Calculated properties

With r2SCAN, we obtain for rhombohedral CsSbO3 (space group R-3) an elastic shear modulus of 19 GPa and a Young modulus of 46 GPa. Calculations on triclinic NiHf2O5 (space group P-1) with r²SCAN+U yield a net magnetic moment μ of 0.00 μB per atom. With LDA, we obtain for tetragonal aluminum phosphate (AlPO4) (space group I4/m) (compare: structure) a LDA equilibrium volume of 12.61 Å3/atom and a formation energy in the local density approximation of -2.685 eV/atom. As measured, AlPO4 (P3121) has a volume of 12.86 Å³/atom (diffraction). As measured, AlPO4 (P3221) has a formation enthalpy of -1734 kJ/mol (298.15 K, HF solution calorimetry of Juza et al.). Calculations on Zr2MnRu (space group Fm-3m) with r2SCAN yield a density of 7.89 g/cm3, a decomposition energy (negative if stable) of 127 meV/atom, an E_coh per atom of 5.52 eV/atom and a N(EF) of 0.94 per eV per atom. Calculations on cubic Ti7CrC8 (space group Fm-3m) with r2SCAN yield a density of 5.04 g/cm3, a decomposition energy (negative if stable) of 31 meV/atom, an E_coh per atom of 6.89 eV/atom and a N(EF) of 0.34 per eV per atom. With r2SCAN, we obtain for ScMn2GaGe (space group I4mm) a net magnetic moment μ of 0.00 μB per atom. With r2SCAN, we obtain for K3Mg2Mn4Zn6P9 (space group C2/m) an atomic volume of 20.6 Å3/atom. With r2SCAN, we obtain for TiTaCr (space group P3m1) a maximum local magnetic moment of 2.45 Bohr magnetons, a magnetization of 0.00 T, an absolute spin polarisation at the Fermi level of 0.00 % and a FM stabilisation energy against the most favourable competing order of -111 meV per magnetic atom. Calculations on trigonal FeScGaAlN4 (space group P3m1) with r2SCAN yield a calculated minimum direct energy gap of 0.08 eV. Calculations on rhombohedral Th2PaGa2P2 (space group R-3m) with r2SCAN yield an elastic shear modulus of 66 GPa and a Young modulus of 165 GPa. With r²SCAN+rVV10, we obtain for zinc-blende silver iodide a relative energy of the rock-salt structure of -10 meV/atom. With r2SCAN, we obtain for orthorhombic BiOsO4 (space group Cmcm) a maximum local magnetic moment of 0.88 Bohr magnetons, a magnetization of 0.00 T and a FM stabilisation energy against the most favourable competing order of -154 meV per magnetic atom. With r²SCAN+rVV10, we obtain for Cu5InTe4 (space group P1) an atomic volume of 23.2 Å3/atom. With r2SCAN, we obtain for the (0001) surface plane of rhombohedral Cs4LiMgFe2(CN)12 (space group R-3m) a work function φ of 5.43 eV. Calculations on monoclinic Bi2PdO4 (space group P21/c) with r²SCAN+rVV10 yield a density of 9.30 g/cm3 and an E_coh per atom of 4.14 eV/atom. Experiment gives Bi2PdO4 (tetragonal, Bi2CuO4 type, P4/ncc) a density of 8.93 g/cm³ (X-ray density, X-ray diffraction). With r2SCAN, we obtain for the (0001) surface of Ni3Pb2S2 (space group R-3m) a r2SCAN-calculated hydrogen adsorption energy ΔE_H of -0.11 eV.